Simulation summary

crystal  space group  experimental value  method  result
Cu2CoMn3(PO4)6  P1, #1  -  HSE06 hybrid DFT  largest sphere-integrated Mn moment magnitude 3.27 μB; largest sphere-integrated Co moment magnitude 3.11 μB; largest sphere-integrated Cu moment magnitude 0.81 μB; largest sphere-integrated O moment magnitude 0.11 μB
Zn3TeO6  R3  Zn3TeO6 (C2/c): volume 11.32 Å³/atom (293 K, diffraction)  r2SCAN meta-GGA  volume 10.7 A^3/atom
IrTeSe  P3m1, #156  -  r2SCAN+rVV10  V_zz at the Te nucleus -8.02 ×10²¹ V/m²; asymmetry parameter η of the Te EFG tensor 0.00; V_zz at the Se nucleus 3.50 ×10²¹ V/m²; asymmetry parameter η of the Se EFG tensor 0.00
CsAuF4  Immm, #71  -  r2SCAN meta-GGA  calculated E_g (direct) 3.11 eV; calculated E_g (with SOC) 2.78 eV